HSE06 predicts that rutile-type ZrO2 in P42/mnm has a formation energy of -3.55 eV atom⁻¹. When ZrO2 (phase not stated) is measured, the formation enthalpy is -1100.6 kJ/mol (298 K).
r2SCAN+rVV10 gives monoclinic calcium superoxide in C2/m a formation energy of -1.24 eV atom⁻¹.
HSE06 predicts that paraelectric LiNbO3 in R-3c has a formation energy of -2.63 eV atom⁻¹. When LiNbO3 (rhombohedral, R3c) is measured, the formation enthalpy is -1342 kJ/mol, or -2.782 eV/atom (powder, 298 K, oxide melt solution calorimetry with thermochemical cycle).
r2SCAN gives hexagonal LuCuSi in P6̄m2 a formation energy of -0.67 eV atom⁻¹.
r2SCAN+U gives monoclinic MnFeF₄ in P2/m a formation energy of -2.69 eV atom⁻¹.
r2SCAN gives rhombohedral HgMnS₂ in R3m a formation energy of -0.64 eV atom⁻¹.
PBE0 gives cubic potassium cadmium fluoride in Pm3̄m a formation energy of -2.55 eV atom⁻¹.
r2SCAN predicts that rhombohedral Li₂MgVH₆ in R3 has a formation energy of -0.33 eV atom⁻¹.
r2SCAN predicts that La3Sn2Si in C2/m has a formation energy of -0.86 eV atom⁻¹.
r2SCAN+rVV10 predicts that tetragonal Cs₂HgSnPo₄ in P4/nbm has a formation energy of -0.57 eV atom⁻¹.
r2SCAN gives zinc telluride a formation energy of -0.57 eV atom⁻¹. As measured, ZnTe (F-43m) has a formation enthalpy of -30 kcal/mol (298 K).
r2SCAN gives Li2PtO2 in Immm (no spin) a formation energy of -1.47 eV atom⁻¹.
r2SCAN+rVV10 predicts that rhombohedral NaMnCd₃P₃ in R3m has a formation energy of -0.32 eV atom⁻¹.
r2SCAN predicts that Mn3Co3Ga2C in P42/mmc has a formation energy of -0.16 eV atom⁻¹.
PBE gives NaPdPS4 in I4/mcm a formation energy of -0.58 eV atom⁻¹.
r2SCANh predicts that orthorhombic Ba₄As₂O in Cmce has a formation energy of -1.80 eV atom⁻¹.
r2SCAN gives hexagonal LuGaO₃ in P6₃/mmc a formation energy of -2.97 eV atom⁻¹.
r2SCAN predicts that hexagonal YMnPt in P6̄2m has a formation energy of -0.90 eV atom⁻¹.
r2SCAN+rVV10 gives cubic LiCuTe in F4̄3m a formation energy of -0.54 eV atom⁻¹.
r2SCAN+rVV10 gives TbIn4Te5 in P3m1 a formation energy of -0.61 eV atom⁻¹.
r2SCAN gives tetragonal magnesium tungsten oxide in I4₁/amd a formation energy of -2.52 eV atom⁻¹. Experimentally, MgWO4 (P2/c) has a formation enthalpy of -1517 kJ/mol (298 K, Kubaschewski's thermochemical tables).
r2SCAN gives cubic LaNi₃N in Pm3̄m a formation energy of -0.10 eV atom⁻¹.
r2SCAN+U gives monoclinic Sr₄Fe₂O₇ in C2/m a formation energy of -2.60 eV atom⁻¹.
r2SCAN gives orthorhombic Fe₂MnSb in Cmcm a formation energy of -0.04 eV atom⁻¹.